DFT results

Cu2O (cuprous oxide) [I4/mmm, tetragonal]; HSE06; computed min. direct gap: 2.77 eV; ρ_calc: 5.62 g cm⁻³; E_hull (compound itself excluded from the hull): 106 meV/atom [experiment: Cu2O (Pn-3m): band gap 2.2 eV (0 K), density 6.1 g/cm³]
cubic perovskite cesium tin chloride; HSEsol; computed min. direct gap: 1.06 eV; computed band gap including spin-orbit coupling: 0.69 eV; ρ_calc: 3.54 g cm⁻³; E_hull (compound itself excluded from the hull): 21 meV/atom [experiment: band gap 2.83 eV (cubic perovskite, powder, 300 K, UV-visible diffuse reflectance); CsSnCl3 (monoclinic, P21/c): density 3.46 g/cm³ (single crystal, X-ray density)]
PbCoF6 [R-3, rhombohedral]; r2SCAN+U; computed min. direct gap: 1.17 eV
BHF2 [P41212, tetragonal]; HSE06; computed min. direct gap: 9.29 eV